Simulation summary

When a nanosheet of ZrTi3Te4P2 (+3% in-plane biaxial strain) is calculated with GGA-PBEsol, the DOS near E_F (about ±0.2 eV) is 0.391 states/eV per atom, the energy relative to the unstrained structure is 17.72 meV atom⁻¹ and the mean in-plane stress (σ_xx + σ_yy)/2 (negative in compression) is 4.107 N/m.

We ran HSE06@PBE on SrReH9 [P6_3/mmc] and found that its theoretical E_g^dir is 4.813 eV.

When SnPtS4 [P2/m] ((001) in-plane biaxial strain of -2.25%) is calculated with LDA, the lowest q = 0 optical phonon frequency ν_opt (minus sign if imaginary) is 105.2 cm-1.

We ran GGA-PBE on Ga3AlN4 [Cm] ((001) in-plane biaxial strain of +2%) and found that its unit cell dimension a is 10.79 angstrom, its b lattice parameter is 3.255 angstrom, its lattice constant c is 10.92 angstrom, its calculated density is 5.161 g/cm3, its average nearest-neighbor distance is 1.952 angstrom and its shortest N nearest-neighbour distance is 1.916 angstrom.

As measured, Fe2GeO4 (Fd-3m) has a density of 5.51 g/cm³ (spinel, calculated from cell) and a = 8.411 Å (spinel, normal spinel). We ran r²SCAN on brunogeierite (Fe2GeO4) and found that its calculated density is 5.592 g/cm3, its average nearest-neighbor distance is 1.877 angstrom, its unit cell dimension a is 8.387 angstrom and its mean bond length between the Fe site and its 6 nearest neighbours is 2.116 angstrom.

We ran LDA on In2Te2S [R-3m] and found that its V/N is 27 Å^3/atom.

We ran GGA-PBE on AgCuSn2 [Pnnm] and found that its calculated density is 7.877 g/cm3, its average nearest-neighbor distance is 2.720 angstrom, its unit cell dimension a is 5.349 angstrom, its b lattice parameter is 7.368 angstrom, its lattice constant c is 4.373 angstrom and its mean bond length between the Ag site and its 8 nearest neighbours is 2.803 angstrom.

When AlAs ((001) in-plane biaxial strain of -0.5%) is calculated with WC, the lowest q = 0 optical phonon frequency ν_opt (minus sign if imaginary) is 355.5 cm-1.

When TaVMoO8 [Cm] is calculated with MACE-MPA-0 (machine-learned potential), the V/N is 14 Å^3/atom.

When MnCoOS [Cm] (-1% [010] uniaxial strain) is calculated with GGA-PBE, the V/N is 14 Å^3/atom.

When TiFeO3 (R-3) is measured, a = 5.093, c = 14.055 Å (ilmenite, 298 K, X-ray diffraction) and the density is 4.7 g/cm³ (ilmenite). When ilmenite TiFeO3 [R-3] is calculated with GGA-PBEsol, the unit cell dimension a is 5.024 angstrom, the lattice constant c is 13.87 angstrom, the calculated density is 4.987 g/cm3, the average nearest-neighbor distance is 1.922 angstrom and the minimum pair distance r_min around Fe sites is 2.024 angstrom.

In experiments on NaYO2 (C2/c), the volume is 13.62 Å³/atom (diffraction). When NaYO2 [I4_1/amd] is calculated with GGA-PBE, the V/N is 14 Å^3/atom.

We ran GGA-PBE on In4Sn [C2/m] (-1.5% biaxial strain in the (001) plane) and found that its V/N is 27 Å^3/atom.

When ZnSnO3 [R3m] ((0001) in-plane biaxial strain of -1.2%) is calculated with PET-MAD-S 1.6+D3(BJ) (machine-learned potential), the V/N is 12 Å^3/atom.

When Ag3AsSe3 [R3c] ((0001) in-plane biaxial strain of -3%) is calculated with GGA-PBE, the ε_⊥ (normal to the (0001) plane) is 6.046 %.

When MgZn3O4 [P-4m2] (+1.5% [110] uniaxial strain) is calculated with MACE-MPA-0 (machine-learned potential), the lowest q = 0 optical phonon frequency ν_opt (minus sign if imaginary) is 103.0 cm-1.